Calculated properties

Task: estimate the r2SCAN result for monoclinic ordered Y<sub>2</sub>Se<sub>0.5</sub>S<sub>2.5</sub> (Cm).
Answer: crystallographic density D<sub>x</sub> 3.740 g cm⁻³, mean nearest-neighbor separation 2.730 Å, a 6.932 Å, b 11.90 Å, lattice parameter c 6.842 Å and angle between the a and c axes of the conventional cell 110.6 deg

Task: estimate the r2SCAN result for tetragonal RuAl<sub>2</sub> (I4/mmm).
Answer: Hill shear modulus 137.1 GPa, Hill-averaged Young's modulus 329.8 GPa, second-order elastic constant C<sub>11</sub> 326.1 GPa, second-order elastic constant C<sub>12</sub> 116.4 GPa, second-order elastic constant C<sub>13</sub> 119.6 GPa and second-order elastic constant C<sub>33</sub> 302.2 GPa

Q: What does r2SCAN give for hexagonal ordered SrAg<sub>3</sub>Al<sub>0.5</sub>Ga<sub>1.5</sub> (P-6m2)?
A: The formation energy is -0.24 eV per atom.

Task: estimate the r2SCAN result for tetragonal ZnMoO<sub>4</sub> (I4<sub>1</sub>/a) (remark: without LO-TO splitting).
Answer: highest optical phonon frequency at Γ 871 cm^-1
In the lab, ZnMoO4 (P2/c) shows a highest zone-centre phonon of 878 cm⁻¹ (powder, FT-Raman).

Q: What does PBEsol give for cubic Al<sub>3</sub>Co<sub>4</sub>Si<sub>4</sub> (I-43m) (remark: without LO-TO splitting)?
A: The highest optical phonon frequency at Γ is 582 cm^-1.

Q: What does MACE-MPA-0 (machine-learned potential) give for tetragonal BeZnPbSiAs<sub>4</sub> (I-4)?
A: The bulk elastic modulus is 64 GPa.

Task: estimate the PBEsol result for In3Ga2Al2As7 (I-4m2).
Answer: frequency of the lowest Γ-point optical mode (negative values denote imaginary frequencies) 38.23 cm^-1

Task: estimate the HSE06 result for orthorhombic NbTaCr (Imma).
Answer: V/N 16.3 Å^3/atom